Experimentally, undoped CaF2 (Fm-3m) has an optical gap of 11.2 eV (VUV reflectance).
Task: estimate the DFT-HSE06 result for bismuth incorporated on the calcium sublattice (BiCa) in fluorite calcium fluoride (1 in 16) (remark: doubtful: the run may have ended in a false, metastable or unconverged electronic or spin state).
Answer: calculated widest gap near the Fermi level 6.468 eV and calculated gap between filled and empty levels 0.514 eV

Q: What does DFT-PBEsol give for the TiAgIn(11$\bar{2}$0) surface in P6$_3$/mmc, No. 194 (4.6 Å film)?
A: The density of states within about 0.2 eV of the Fermi level is 1.117 states/eV per atom.

Task: estimate the r2SCANh result for indium incorporated on the nickel sublattice (InNi) in O1-nickel dioxide (1 in 9) (remark: doubtful).
Answer: net spin moment of the cell 0.250 μB and largest spin moment on one atom 0.048 μB

Task: estimate the DFT-HSE06 result for Bi substituting for Te in Ba6S5Te in C2/m (1 in 4) (remark: doubtful).
Answer: largest spin moment on one atom 0.566 μB

Q: What does DFT-r2SCAN give for the NaPdTl$_2$F$_6$(100) surface in I4/mmm, No. 139 (5.9 Å film)?
A: The density of states within about 0.2 eV of the Fermi level is 0.517 states/eV per atom.

Task: estimate the DFT-PBEsol result for Ba$_2$HfSe$_4$ in I4/mmm, No. 139.
Answer: lowest optical phonon at the zone centre (negative if imaginary) -34.19 cm⁻¹

Q: What does DFT-PBEsol give for the Zr$_4$Ta$_2$C$_5$(010) surface in C2/m, No. 12 (9.7 Å film)?
A: The density of states within about 0.2 eV of the Fermi level is 0.587 states/eV per atom.

Task: estimate the DFT-HSE06 result for the Sc$_3$FeGa$_3$Sn$_2$(10$\bar{1}$0) surface in P$\bar{6}$2m, No. 189 (18.0 Å film) (remark: doubtful: it includes the strain energy of another functional's geometry).
Answer: surface energy 1.06 J/m²